Computed values

formula & space group & system & functional & remark & formation energy per atom [eV/atom] & measured \\
\hline
titanium niobium silicide TiNbSi$_4$ & Amm2, No. 38 & - & DFT-LDA & - & -0.58 & - \\
Li2CaMgAsPO8 & P3 & - & DFT (PBEsol) & - & -2.39 & - \\
niobium tungsten molybdenum selenide NbWMo$_2$Se$_8$ & P$\bar{6}$m2, No. 187 & - & TPSS & doubtful: it includes the strain energy of another functional's geometry & -0.69 & - \\
Sc2O2Se & I-4m2 & - & DFT (PBE) & - & -2.79 & - \\
scandium aluminum silicide Sc$_3$AlSi & Pm$\bar{3}$m, No. 221 & - & DFT-LDA & - & -0.12 & - \\
HgSnSTe & R3m, No. 160 & - & DFT (PBE) & - & -0.14 & - \\
W3Mn & Pm-3n & - & DFT (PBEsol) & doubtful & 0.09 & - \\
Li$_2$Au intermetallic & R3m, No. 160 & - & rev-vdW-DF2 & - & -0.24 & - \\
RbVNiO6 & Imma & - & DFT-LDA & - & -1.56 & - \\
tin molybdenum telluride SnMoTe$_4$ & P3m1, No. 156 & - & rev-vdW-DF2 & - & 0.01 & - \\
Ru$_3$Pt intermetallic & Pmm2, No. 25 & - & r2SCAN+rVV10 & - & 0.05 & - \\
ordered AlP$_{0.25}$As$_{0.25}$Sb$_{0.5}$ & P3m1, No. 156 & - & DFT-LDA & - & -0.28 & - \\
ordered Hf$_{0.5}$Zr$_{0.5}$GeO$_4$ & I$\bar{4}$, No. 82 & - & MS2 & doubtful: it includes the strain energy of another functional's geometry & -2.64 & - \\
ordered Cs$_{0.5}$Rb$_{0.5}$LuSe$_2$ & P$\bar{1}$, No. 2 & ordered variant in P$\bar{1}$ & PBE+D3(BJ) & doubtful: it includes the strain energy of another functional's geometry & -1.81 & - \\
barium lead aluminum telluride BaPbAl$_4$Te$_8$ & P422, No. 89 & - & DFT (PBEsol) & doubtful: it includes the strain energy of another functional's geometry & -0.61 & - \\
cubic perovskite potassium tin iodide & - & - & DFT (PBEsol) & - & -1.00 & - \\
ordered GaP$_{0.5}$As$_{0.5}$ & P2$_1$3, No. 198 & - & r2SCAN meta-GGA & doubtful: it includes the strain energy of another functional's geometry & -0.30 & - \\
GaTe & - & sheet & PET-OMat-S (machine-learned potential) & - & -0.37 & - \\
zinc tin oxide ZnSn$_3$O$_4$ & P4mm, No. 99 & - & DFT (PBE) & doubtful: it includes the strain energy of another functional's geometry & -1.11 & - \\
Mo2S3Te & P3m1 & - & DFT (PBE) & doubtful: it includes the strain energy of another functional's geometry & -0.65 & - \\
Y3Pd4 & R-3 & - & r2SCAN meta-GGA & - & -0.95 & formation enthalpy -649.6 kJ/mol (powder, direct synthesis calorimetry at 1473 K) \\
ordered In$_{0.5}$Ga$_{0.5}$As$_{0.5}$Sb$_{0.5}$ & Pm, No. 6 & - & PET-MAD-S 1.6 (machine-learned potential) & - & -0.28 & - \\
Nb6BiSb & Pm-3 & - & DFT (PBE) & doubtful: it includes the strain energy of another functional's geometry & -0.11 & - \\
lithium iron niobium oxide Li$_2$Fe$_3$NbO$_8$ & R$\bar{3}$m, No. 166 & - & revPBE & not the ground state; doubtful: it includes the strain energy of another functional's geometry & -1.71 & - \\
indium vanadate & Cmcm, No. 63 & - & DFT (PBEsol) & - & -2.12 & - \\
CoCuInAl & P4mm & - & DFT-LDA & doubtful: it includes the strain energy of another functional's geometry & -0.16 & - \\
strontium lead hydride SrPbH$_4$ & P4/nmm, No. 129 & - & PET-MAD-S 1.6+D3(BJ) (machine-learned potential) & - & -0.16 & - \\
ordered SnS$_{0.5}$Se$_{0.5}$ & Pmm2, No. 25 & - & DFT (PBE) & - & -0.41 & - \\
GeSi$_2$N$_4$ & Pm, No. 6 & - & PET-MAD-S 1.6 (machine-learned potential) & - & -0.93 & - \\
Co3Cu3Ni2 & Pmm2 & - & DFT (PBEsol) & - & 0.11 & - \\
lanthanum yttrium oxide & R$\bar{3}$c, No. 167 & - & MACE-MPA-0 (machine-learned potential) & - & -3.56 & - \\
MoAs & P63/mmc & - & r2SCAN meta-GGA & - & -0.26 & - \\